Computed values

| formula | space group | case | functional | remark | result | lab value |
|---|---|---|---|---|---|---|
| InGaSeTe | - | atomically thin sheet | LAK | doubtful | electron affinity 4.10 eV | - |
| PtAs2 (platinum diarsenide) | C2/c | - | DFT-PBEsol | doubtful: the k-points may have missed a band edge, or a crossing of bands | computed band gap 0.51 eV | PtAs2 (Pa-3): band gap 0.8 eV (thermal gap) |
| L10 CoPt | - | m/n superlattice, m = 1, n = 1 | DFT-PBE | - | volume 13.5 Å³/atom | CoPt (P4/mmm): volume 13.34 Å³/atom (diffraction) |
| Zr2TaTiSi4 | Pm | 1 + 1 superlattice | DFT-PBEsol | - | formation energy -0.85 eV/atom | - |
| MgZnSi2N4 | P3m1 | 1 + 1 superlattice | PET-MAD-S 1.6 (machine-learned potential) | - | volume 10.6 Å³/atom | - |
| InGaSb2 | C222 | - | DFT-PBEsol | - | formation energy -0.01 eV/atom | - |
| AlW2 | Fmmm | - | DFT-PBEsol | - | density 14.26 g/cm³; mean distance to the nearest neighbour 2.677 Å; lattice constant a 3.151 Å; lattice constant b 4.474 Å; lattice constant c 13.04 Å; mean distance from Al to its 8 nearest neighbours 2.706 Å | - |
| LaYRh2As2 | Imm2 | 1 + 1 superlattice | DFT-r2SCAN | - | mean distance from Y to its 12 nearest neighbours 3.165 Å | - |
| KInOSe | Pmm2 | - | LAK | doubtful: it includes the strain energy of another functional's geometry | formation energy -1.31 eV/atom | - |
| CoTa2 | Fm-3m | - | revTPSS | - | density of states within about 0.4 eV of the Fermi level 1.008 states/eV per atom; spin polarisation near the Fermi level 21.29 %; largest spin moment on one atom 0.710 μB | - |
| HgZnTeSe | R3m | - | SevenNet-l3i5 (machine-learned potential) | - | shear modulus (Hill average) 13.34 GPa; Young's modulus (Hill average) 35.86 GPa; elastic constant C11 56.14 GPa; elastic constant C12 27.40 GPa; elastic constant C13 26.57 GPa; elastic constant C33 73.69 GPa | - |
| NiMn | P-6m2 | - | PW91 | doubtful | formation energy 0.07 eV/atom | - |
| Na2TaNbO6 | R3 | - | DFT-r2SCAN | doubtful: it includes the strain energy of another functional's geometry | formation energy -2.79 eV/atom | - |
| NaLiTaNbO6 | R3 | m/n superlattice, m = 2, n = 2 | DFT (LDA) | - | volume 11.0 Å³/atom | - |
| Ga2AsP | P-4m2 | m/n superlattice, m = 3, n = 3 | DFT-r2SCAN | - | volume 21.5 Å³/atom | - |
| HfNb2TiSi8 | Amm2 | - | DFT-PBE | doubtful: it includes the strain energy of another functional's geometry | formation energy -0.46 eV/atom | - |
| Bi2ScAlO6 | R3 | m/n superlattice, m = 2, n = 2 | RPBE | - | electron effective mass 0.58 m_e | - |
| InSe (indium monoselenide) | - | atomically thin sheet, bilayer, 0° twist, Se at the hollow site | PBE+D3(BJ) | - | ionization potential 5.63 eV | - |
| BiSbSe2Te | - | atomically thin sheet, 2L, parallel, top-layer Se over bottom-layer Sb | HSEsol | - | computed band gap 1.03 eV | - |
| Mo2S2TeSe | R3m | m/n superlattice, m = 1, n = 1 | PBE+D3(BJ) | - | elastic constant C33 64.25 GPa; elastic constant C44 22.87 GPa; Poisson's ratio (Hill average) 0.216 | - |
| CaAl2PbSi | P3m1 | - | DFT-PBE | - | computed band gap 0.00 eV | - |
| Be4IBr6Cl | Pm | m/n superlattice, m = 1, n = 1 | PET-OMat-S+D3(BJ) (machine-learned potential) | - | formation energy -1.23 eV/atom | - |
| anatase (titanium dioxide) | - | - | DFT-r2SCAN | - | computed band gap 2.57 eV | band gap 3.3 eV (anatase) |
| InGaAl2O6 | Cm | m/n superlattice, m = 1, n = 1 | SevenNet-0 (machine-learned potential) | - | shear modulus (Hill average) 64.32 GPa; Young's modulus (Hill average) 168.9 GPa; highest zone-centre vibration of the computed cell 751.7 cm⁻¹; Poisson's ratio (Hill average) 0.313; longitudinal speed of sound in a polycrystal 6.902 km/s; transverse speed of sound in a polycrystal 3.598 km/s | - |
| CdZn3SeSTe2 | P3m1 | m/n superlattice, m = 2, n = 2 | optB86b-vdW | - | formation energy -0.49 eV/atom | - |
| ZrIn | Pnma | - | DFT-PBEsol | - | density 7.579 g/cm³; mean distance to the nearest neighbour 2.857 Å; lattice constant a 7.631 Å; lattice constant b 4.116 Å; lattice constant c 5.749 Å; mean distance from Zr to its 7 nearest neighbours 3.019 Å | - |
| WSeTe | - | atomically thin sheet | rVV10 | doubtful | ionization potential 5.43 eV | - |
| Ni6GaGe | P4/mmm | 2 + 2 superlattice | DFT-PBE | - | density 8.936 g/cm³; mean distance to the nearest neighbour 2.521 Å; lattice constant a 3.580 Å; lattice constant c 14.34 Å; mean distance from Ga to its 12 nearest neighbours 2.537 Å; mean distance from Ge to its 12 nearest neighbours 2.529 Å | - |
| InGaSSe | - | atomically thin sheet, bilayer, 0° twist, Se at the hollow site | PBE+rVV10L | doubtful | ionization potential 6.19 eV | - |
| CsRbCa2Y2Te6 | Amm2 | m/n superlattice, m = 1, n = 1 | DFT-PBEsol | doubtful: it includes the strain energy of another functional's geometry | formation energy -1.28 eV/atom | - |
| NaLiNb2O6 | R3 | - | DFT-PBE | doubtful: it includes the strain energy of another functional's geometry | formation energy -2.53 eV/atom | - |
| InAl2N2Sb | Imm2 | - | DFT-PBEsol | - | density 5.338 g/cm³; mean distance to the nearest neighbour 2.142 Å; lattice constant a 3.134 Å; lattice constant b 12.11 Å; lattice constant c 5.221 Å; mean distance from Al to its 3 nearest neighbours 1.865 Å | - |